First-principles data

* MgHgSeTe in P3m1: HSE computed minimum vertical band gap 0.734 eV
* wurtzite magnesium telluride in No. 186, +2.4% biaxial strain in the (0001) plane: GW (G0W0 from PBE) computed minimum vertical band gap 3.392 eV [observed: unstrained MgTe (β, wurtzite, P63mc): band gap = 3.49 eV (direct)]
* AuAlSe2, freestanding sheet, +1.5% biaxial strain in its plane: PBE0@PBE computed minimum vertical band gap 2.139 eV
* wurtzite indium(III) arsenide in No. 186: HSE computed minimum vertical band gap 0.516 eV [observed: InAs (wurtzite, P63mc): band gap = 0.48 eV (nanostructure, 10 K, polarized photocurrent spectroscopy)]
* AgSbBr4 in No. 10, at 1 GPa: r²SCAN+D3(BJ) computed minimum vertical band gap 1.516 eV
* InAlN2 in No. 166: GW (G0W0 from PBE) computed minimum vertical band gap 2.983 eV [observed: Al0.5In0.5N (alloy, wurtzite, P63mc): optical gap = 2.56 eV (film, sputtered on sapphire, degenerate n-type 10^20-10^21 cm-3, Burstein-Moss shifted)]
* GeSi3C4 in No. 156, +0.75% uniaxial strain along [0001]: HSE06@PBE computed minimum vertical band gap 4.347 eV
* hexagonal boron nitride, +0.75% uniaxial strain along [0001]: rev-vdW-DF2 computed minimum vertical band gap 3.559 eV [observed: BN (hexagonal layered, P63/mmc): smallest direct gap = 6.36 eV (film, 300 K, photocurrent excitation spectroscopy)]